DFT results

SrBi2O6 (P-31m), +3% biaxial strain in the (10-10) plane; r²SCAN+SOC; volume per atom 17 Å³ per atom; vs experiment: unstrained SrBi2O6 (P-31m): volume = 15.77 Å³/atom (diffraction)